Calculated properties

PBEsol gives ordered Sc0.5In0.5N (C2/m) (+2% (001) biaxial strain, out-of-plane dimension fixed) a mean in-plane stress, positive in tension of 8.734 GPa.
SevenNet-l3i5 (machine-learned potential) predicts that LuFe6Ge3Si3 (P-6m2) (under uniaxial strain of +1.6% in the [0001] direction) has a volume of 13.3 Å³/atom.
LAK predicts that Ag3In (P-3m1) (-2.4% biaxial strain parallel to (0001)) has a volume of 20.5 Å³/atom. Experimentally, unstrained Ag3In (Pm-3m) has a volume of 17.79 Å³/atom (diffraction).
LDA gives a freestanding sheet of CdSeMoO6 (+1.5% in-plane biaxial strain) an ionization potential of 8.70 eV.
PBE gives a sheet of GeBiSbTe4 (+2% biaxial strain in its plane) (remark: doubtful) an electron affinity of 5.20 eV.
r2SCAN gives KIn2CAs (P4mm) (constrained to the KIn2CP lattice) a mean distance to the nearest neighbour of 2.507 Å and a mean distance from the As site to its 4 nearest neighbours of 2.778 Å.
PBE predicts that MgGeZnO3 (P3m1) has a volume of 13.8 Å³/atom.
PBEsol predicts that Li3Ag (I4/mmm) has a bulk modulus of 29 GPa.
PBEsol predicts that KAlMo2O8 (P-3m1) (at 1.5 GPa) has a volume of 15.1 Å³/atom.
PBE predicts that Cu3Zn2 (R-3m) (+3% biaxial strain in the (0001) plane) has an energy relative to the unstrained cell of 10.87 meV/atom and a mean in-plane stress, positive in tension of 4.350 GPa.
PET-OMAD-S (machine-learned potential) gives Ta3Nb2VN6 (P-6) (under uniaxial strain of -1% in the [0001] direction) a volume of 10.9 Å³/atom.
HSE06@PBE predicts that Ba2ZrHfO6 (P4/mmm) (on the lattice of Pb2ZrHfO6) has a calculated band gap of 5.17 eV.
PBEsol gives SbNbS4 (P-6m2) (remark: doubtful: it includes the strain energy of another functional's geometry) a formation energy of -0.47 eV/atom.
PBEsol predicts that Ti3NbCo12 (Cmmm) has a formation energy of -0.28 eV/atom.
LDA gives demicheleite-(Cl) (bismuth sulfide chloride) (uniaxial [010] strain of -4.5%, laterally clamped) a hole mass (harmonic mean over directions) of 0.479 m_e, an energy relative to the unstrained cell of 13.82 meV/atom and a uniaxial stress, positive in tension of -4.308 GPa.
PBEsol gives potassium dichloroargentate (KAgCl2) (P4/mmm) an elastic constant C13 of 16.15 GPa, an elastic constant C33 of 69.28 GPa and an elastic constant C44 of 6.99 GPa.
PBEsol predicts that ZrTi7Si8 (Amm2) has a formation energy of -0.61 eV/atom.
LDA gives SrAs2O6 (P-31m) (at 4 GPa) a lowest optical phonon at the zone centre (negative if imaginary) of 147.0 cm⁻¹.
LDA predicts that MnBiTe3 (C2/m) (sheared by +1.5% between the [001] and [010] axes) has a largest spin moment on one atom of 3.415 μB.
PET-OMat-S (machine-learned potential) gives ordered LiBr0.5I0.5 (R3m) a bulk modulus of 16 GPa.
PET-OMat-S (machine-learned potential) gives SnGe3SSe3 (Pmm2) (remark: without LO-TO splitting) a highest zone-center phonon of 218 cm-1.
MACE-MPA-0 (machine-learned potential) predicts that SrNi2As2 (P4/nmm) has a volume of 17.6 Å³/atom.
LDA predicts that TiSnTe4 (P3m1) (at a pressure of 1.5 GPa) has a density of states within about 0.2 eV of the Fermi level of 0.607 states/eV per atom.
LDA predicts that ordered In0.5Ga0.5Se (P-6m2) has a volume of 25.5 Å³/atom.
PBE gives HfZrNbN3 (P3m1) (+3.6% biaxial strain parallel to (10-10)) a density of states within about 0.4 eV of the Fermi level of 0.407 states/eV per atom, an energy relative to the unstrained cell of 40.07 meV/atom and a mean in-plane stress, positive in tension of 14.93 GPa.
r2SCAN gives ScAlIn2O6 (R3) (+2.4% biaxial strain in the (10-10) plane) (remark: doubtful) a hole mass (harmonic mean over directions) of 2.749 m_e.
PBEsol predicts that Co3Cu3Sb2 (P4mm) (remark: doubtful) has a magnetic moment of 0.36 μB/atom.
GW (G0W0@PBE) gives 2H-tungsten diselenide (P63/mmc) a calculated band gap of 1.37 eV. When it is measured, the band gap is 1.2 eV (2H, bulk, indirect).
GW (G0W0@PBE) gives zinc-blende aluminium phosphide (F-43m) a calculated smallest direct gap of 4.143 eV. In experiments on AlP (F-43m), the smallest direct gap is 3.62 eV (experimental value from Madelung's handbook).
r2SCAN gives gamma′-trinickel aluminide a magnetic moment of 0.22 μB/atom. When it is measured, the saturation moment per atom is 0.0575 μB (L12).
r2SCAN gives Sc5InN6 (P2/m) an electron effective mass of 0.31 m_e.
PBEsol predicts that HfZrS4 (P2/m) (+2% biaxial strain in the (100) plane, other dimensions held) has a calculated band gap of 0.76 eV.